Calculated properties

fct CoPt, uniaxially strained by +1% along [001] by hybrid DFT (HSE06) => average DOS within approximately ±0.2 eV of the Fermi level 0.423 states/eV per atom, spin polarization around the Fermi energy -45.59 %, largest on-site spin moment 2.355 μ_B; vs lab value: CoPt (P4/mmm): ordered moment = 1.7 μB (for Co, on a powder)
tungsten carbide (Fm-3m, No. 225) by DFT (r2SCAN) (remark: doubtful) => average band velocity magnitude at EF 7.632 10⁵ m/s
HfTiV2N4 (Pmm2), -0.8% uniaxial strain along [001] by DFT (r2SCAN) => average DOS within approximately ±0.2 eV of the Fermi level 0.594 states/eV per atom, E(ε) − E(0) 0.839 meV per atom, uniaxial stress (tension positive) -3.432 GPa
IrRu (P-3m1) by BLYP => calculated band gap 0.00 eV
ordered Ba0.5Sr0.5HBr2 (P1, No. 1), 58% unlike-species pairs, P1 ordering by PET-OMat-S (machine-learned potential) => ΔE vs. Pm order 3.699 meV per atom
Cu2La2O5 (Pbam, No. 55) by TASK => average DOS within approximately ±0.4 eV of the Fermi level 0.232 states/eV per atom
BePb3S4 (I-42m, No. 121) by DFT (r2SCAN) => density 5.472 g/cm³, mean nearest-neighbour distance 2.418 Å, cell length a 6.204 Å, length of lattice vector c 11.96 Å, mean distance d_avg of the 4 nearest atoms from the Pb site 2.863 Å
CFeY2 (Immm, No. 71) by DFT-PBEsol => cell volume per atom 20.1 A^3/atom
AlVW (P3m1, No. 156) by MACE-MPA-0 (machine-learned potential) => Hill shear modulus 77.41 GPa, Hill Young's modulus EH 207.7 GPa, C11 347.5 GPa, C12 159.6 GPa, C13 141.9 GPa, C33 379.4 GPa
Mn2CoSn (F-43m), at 20 GPa by PET-OMat-S (machine-learned potential) => cell volume per atom 12.2 A^3/atom
AuBr6Cu (R-3, No. 148), biaxially strained by -2% in the (0001) plane by PET-OMat-S (machine-learned potential) => E(ε) − E(0) 1.152 meV per atom, half-trace of the in-plane stress tensor (compression negative) -0.341 GPa
HfPtSe8Zr2 (C2/m, No. 12) by r²SCAN+D3(BJ) => density 6.708 g/cm³, mean nearest-neighbour distance 2.603 Å, cell length a 12.33 Å, b-axis length 7.434 Å, length of lattice vector c 14.23 Å, β (conventional cell) 115.6 degrees
H3LiO2 (C2/m, No. 12), biaxially strained by -0.75% in the (001) plane by r²SCAN+D4 => reciprocal of the direction-averaged inverse hole effective mass 3.268 m₀
Fe3IrSc2 (R-3m, No. 166), FM configuration by DFT (r2SCAN) => average DOS within approximately ±0.2 eV of the Fermi level 0.387 states/eV per atom, spin polarization around the Fermi energy -16.56 %, largest on-site spin moment 2.734 μ_B
BiCaO3 (R-3, No. 148) by r²SCAN+D3(BJ) => CBM effective mass 0.46 m₀
CoCuTi (I4mm, No. 107), at a pressure of 2.5 GPa by DFT (r2SCAN) => net spin moment 0.23 Bohr magnetons per atom
O7Sr3Zr2 (I4/mmm, No. 139) by hybrid DFT (HSE06) => density 5.175 g/cm³, mean nearest-neighbour distance 2.196 Å, cell length a 4.133 Å, length of lattice vector c 20.94 Å, mean distance d_avg of the 6 nearest atoms from the Zr site 2.072 Å
FrLiHgS2 (I-4m2) by hybrid DFT (HSE06) => density 6.124 g/cm³, mean nearest-neighbour distance 2.812 Å, cell length a 4.292 Å, length of lattice vector c 14.56 Å, mean distance d_avg of the 4 nearest atoms from the S site 2.575 Å
Pb2MgCdSn2Se6 (C2), -1.5% biaxial strain in the (010) plane, other dimensions held by DFT (r2SCAN) => calculated minimum direct band gap 0.517 eV
Mn5Pt (Cmmm), +3.38% shear strain between [001] and [100] by DFT-PBEsol => mean nearest-neighbour distance 2.472 Å, smallest first-neighbour distance of platinum 2.509 Å, maximum distance from Pt to its first-shell neighbors 2.595 Å
γ-magnesium hydride, uniaxially strained by -1.6% along [010] by r²SCAN+D4 => calculated minimum direct band gap 4.274 eV
C13H9NSe (P212121), at 1 GPa by HSE06+D3(BJ) => calculated minimum direct band gap 3.160 eV
Cd3O8P2 (P-1, No. 2) by MACE-MPA-0 (machine-learned potential) => cell volume per atom 14.0 A^3/atom; vs lab value: Cd3O8P2 (Cmce): volume = 12.59 Å³/atom (diffraction)
ordered TiMo0.5W0.5Ag3Al3 (Fmmm, No. 69) by DFT-PBEsol => maximum distance from Al to its first-shell neighbors 2.910 Å
B2CaS4 (I4/m, No. 87) by hybrid DFT (HSE06) => calculated band gap 3.83 eV
fluorite-type tin dioxide (Fm-3m, No. 225) by rev-vdW-DF2 => cell volume per atom 11.2 A^3/atom; vs lab value: SnO2 (P42/mnm): volume = 11.92 Å³/atom (diffraction)
Ag2HgSnSSe3 (Cm) by LMBJ => calculated band gap 0.43 eV
Co3Cu5Pt4 (P3m1, No. 156) by TM => calculated band gap 0.00 eV
Ni2Se (Cmcm), +2% uniaxial strain along [001], other dimensions held by optB88-vdW => average DOS within approximately ±0.2 eV of the Fermi level 1.122 states/eV per atom
AlCo2Sn2 (P-3m1, No. 164) by MGGAC => average DOS within approximately ±0.2 eV of the Fermi level 0.330 states/eV per atom
Au8Ta (I4/mmm, No. 139) by DFT (r2SCAN) => average DOS within approximately ±0.2 eV of the Fermi level 0.370 states/eV per atom
CoNiPt2 (Pmmm), Pmmm order with 17% unlike pairs by DFT-PBEsol => cell volume per atom 12.9 A^3/atom